Simulation summary

HSE06 hybrid DFT run on BaNi3 (space group P6_3/mmc), (10-10) face, 10.6 Å thick layer finished: density of states within about 0.2 eV of the Fermi energy = 0.413 states/eV per atom
DFT (PBEsol) run on VNi3 (space group Pmmn), (1 0 0) face, 8.1 Å thick layer finished: density of states within about 0.2 eV of the Fermi energy = 0.901 states/eV per atom
HSE06 hybrid DFT run on Ca6Al2O (space group C2/m) finished: density of states within about 0.4 eV of the Fermi energy = 0.576 states/eV per atom
r2SCAN meta-GGA run on PbVO3Cl (space group Pnma), (0 0 1) face, 3.6 Å thick layer finished: calculated bandgap = 2.65 eV [measured: bulk PbVO3Cl (Pnma): band gap = 2.25 eV (powder, diffuse reflectance)]
r2SCAN-L run on LaRhAl5 (space group P4/mmm), neutral interstitial H atom, simulation box of 28 atoms finished: density of states within about 0.4 eV of the Fermi energy = 0.308 states/eV per atom
HISS run on In6TeS2Se3 (space group Cm) finished: calculated minimum direct band gap = 1.590 eV, direction-averaged hole mass m_h (harmonic mean) = 0.315 mₑ
r2SCAN+SOC run on MgPbSe2 (space group P-1), neutral vacant Se site (next to 2 Mg and 4 Pb), 32-atom supercell, referenced to the pure elements (remark: doubtful: it includes the strain energy of another functional's geometry) finished: formation enthalpy = 2.48 eV
r2SCAN meta-GGA run on NbPd9Al2 (space group P4/mmm) finished: density of states within about 0.4 eV of the Fermi energy = 0.442 states/eV per atom
MN12-SX run on Mg2Cd3SSe4 (space group Cm), neutral native S interstitial, simulation box of 30 atoms finished: calculated largest spacing between adjacent energy levels near the Fermi level = 2.105 eV, calculated energy of the lowest unoccupied state relative to the highest occupied state = 2.105 eV
DFT (PBEsol) run on YPdGa2 (space group Cmcm), neutral Pd antisite on the Y site, simulation box of 32 atoms finished: density of states within about 0.4 eV of the Fermi energy = 0.447 states/eV per atom
DFT (PBEsol) run on TaAu2Cu (space group P4/mmm), (1 1 0) face, 8.2 Å thick layer finished: γ_surf = 1.82 J/m^2
DFT (PBEsol) run on V3Pd4 (space group P6/mmm), neutral vacant Pd site (14-fold site), simulation box of 28 atoms finished: density of states within about 0.4 eV of the Fermi energy = 0.958 states/eV per atom
HSE06 hybrid DFT run on BeZnTe2 (space group I-42d), (1 1 0) face, 6.2 Å thick layer finished: electron affinity (EA) = 3.63 eV
HSE12s run on Cu2ZrTe3 (space group C2/m) finished: calculated minimum direct band gap = 0.604 eV
DFT (PBEsol) run on Ca3LaTi4O12 (space group Pm), O-site N (site 4 of 8), 1 in every 24 substituted finished: energy of substitution = 3.13 eV
PET-OMAD-S (machine-learned potential) run on La4Ir4Zn3Pd (space group P2/m) finished: atomic volume = 18.7 Å3/atom